Computed values

r2SCAN+D3(BJ)-ATM gives Rb3K3OTe2 (space group Fmm2) an average ε∞ of 3.857 and a zero-frequency electronic refractive index (directional average) of 1.964.
DFT (PBEsol) gives CdBeZn2S4 (space group P3m1) (strained +6.75% in shear between [1-100] and [0001]) a total energy per atom referenced to zero strain of 6.874 meV atom⁻¹ and a shear stress σs of 1.690 GPa.
evGW0@r2SCAN predicts that In2SSeTe (space group P21/m) (lattice fixed to that of Sb2SSeTe) has a calculated electronic band gap of 1.00 eV.
DFT (PBEsol) predicts that ordered Ge0.4375Si0.5625 (space group R3m) has a calculated electronic band gap of 0.32 eV.
OFR2 gives ordered Cd0.75Zn0.25Se0.25Te0.75 (space group Pmm2) a harmonic average of the effective mass of holes over crystal directions of 0.196 mₑ.
HISS+SOC predicts that Ba4PbO5 (space group I4) (+3% biaxial strain parallel to (001), zero out-of-plane strain) has a calculated electronic band gap of 3.97 eV.
HISS predicts that TiTa4 (space group R-3m) (-3.6% biaxial strain parallel to (0001), zero out-of-plane strain) has a DOS within ~0.2 eV of EF of 0.945 states/eV per atom, a total energy per atom referenced to zero strain of 74.92 meV atom⁻¹ and a direction-averaged in-plane stress σip (positive for tension) of -20.05 GPa.
r2SCAN+SOC gives ScV2N (space group Cmmm) a calculated electronic band gap of 0.00 eV.
DFT (r2SCAN) predicts that HfZr5AuSn (space group Pmm2) has a DOS within ~0.4 eV of EF of 0.795 states/eV per atom, a highest Gamma-point phonon wavenumber of the calculated cell of 256.4 cm⁻¹ and an alloy formation enthalpy from the Pm-3 parent compounds Zr6AuSn and Hf6AuSn of 1.974 meV atom⁻¹.
DFT (PBEsol) predicts that ordered Hf0.75Ti0.25O2 (space group I-42m) (remark: without LO-TO splitting) has a highest optical phonon frequency at Γ of 736 cm⁻¹.
SevenNet-0 (machine-learned potential) gives NaSrCdBi (space group F-43m) a polycrystalline P-wave velocity of 2.279 km/s, a shear sound speed (polycrystalline) of 0.803 km/s and a Debye temperature from elastic constants of 86.04 K.
DFT (PBEsol) predicts that Bi2AsN (space group P4/mmm) has a ΔHf of 0.66 eV/atom.
HSE06+D3 predicts that ordered Hf0.5Zr0.5S2 (space group P2/m) (-3% axial strain in the [010] direction) (remark: without LO-TO splitting) has a highest optical phonon frequency at Γ of 364 cm⁻¹.
DFT (PBEsol) predicts that TiZnSb (space group P4/nmm) (remark: without LO-TO splitting) has a highest optical phonon frequency at Γ of 269 cm⁻¹.
MACE-MPA-0 (machine-learned potential) predicts that TaNb3As2P2 (space group Cm) (-3.6% biaxial strain in the (001) plane) has a total energy per atom referenced to zero strain of 49.25 meV atom⁻¹ and a direction-averaged in-plane stress σip (positive for tension) of -13.55 GPa.
DFT (PBEsol) gives Ag2Co5 (space group I4/mmm) a net magnetic moment μ of 1.19 μ_B/atom.
PET-OMat-S (machine-learned potential) predicts that Sr2TiGeO6 (space group Fm-3m) has a polycrystalline P-wave velocity of 7.526 km/s, a shear sound speed (polycrystalline) of 4.424 km/s and a Debye temperature from elastic constants of 640.7 K.
DFT (PBEsol) gives BaHfN2 (space group I-42d) an elastic stiffness constant C33 of 80.59 GPa, an elastic stiffness constant C44 of 38.43 GPa, a highest Gamma-point phonon wavenumber of the calculated cell of 814.5 cm⁻¹, an isotropic Poisson ratio (VRH) of 0.348, a polycrystalline P-wave velocity of 4.122 km/s and a shear sound speed (polycrystalline) of 1.992 km/s.
LAK predicts that Cu2NiSiO4 (space group P2/m) (+1.6% uniaxial strain along [001]) has a largest single-site spin moment (m_max) of 1.648 μB.
DFT (r2SCAN) gives Ta3Mo3Al2C4 (space group P-3m1) a length of lattice vector a of 3.074 Å, a lattice parameter c of 18.78 Å, a mass density of 10.07 g/cm3 and a mean NN distance of 2.258 Å.
hybrid DFT (HSE06) gives Pt2NiCuAl2 (space group R3m) a calculated electronic band gap of 0.00 eV.
hybrid DFT (HSE06) gives GdCuOSe (space group P4/nmm) (+1.5% uniaxial strain along [100]) a volume of 17.0 Å³/atom.
DFT (r2SCAN) gives cubic TaC a volume of 11.1 Å³/atom. In the lab, TaC (Fm-3m) shows a volume of 11.04 Å³/atom (diffraction).
DFT (PBEsol) predicts that TaRhNi2 (space group P4/mmm) has a Debye temperature from elastic constants of 442.0 K.
DFT (r2SCAN) predicts that ZrRuSi (space group Pnma) has a DOS within ~0.4 eV of EF of 0.434 states/eV per atom, an arithmetic mean of the Voigt and Reuss shear moduli of 91.12 GPa, a modulus of elasticity (Hill average) of 236.2 GPa, an isotropic Poisson ratio (VRH) of 0.296, a polycrystalline P-wave velocity of 6.452 km/s and a shear sound speed (polycrystalline) of 3.472 km/s.
r2SCAN+SOC predicts that ordered Sn1.5Ge0.5C (space group Cm) has a DOS within ~0.4 eV of EF of 0.061 states/eV per atom.
hybrid DFT (HSE06) predicts that MgZn4Se3Te2 (space group Cm) (+2% biaxial strain in the (001) plane) has a calculated electronic band gap of 2.19 eV.
hybrid DFT (HSE06) gives ZrW2N3 (space group R32) (lattice fixed to that of TiW2N3) a calculated electronic band gap of 0.00 eV.
evGW@r2SCAN predicts that PbO (space group Pmn21) has a calculated minimum vertical band gap of 2.520 eV. Experiment gives PbO (P4/nmm) a smallest direct gap of 2.84 eV (300 K, optical absorption).
PET-OMat-S (machine-learned potential) gives Ti2N (space group R-3m) (remark: without LO-TO splitting) a highest optical phonon frequency at Γ of 608 cm⁻¹.
hybrid DFT (HSE06) gives NbAu (space group P4/nmm) a calculated electronic band gap of 0.00 eV.
CAM-B3LYP gives ordered Pb2ZnS1.5Se1.5 (space group P3m1) a calculated electronic band gap of 3.52 eV.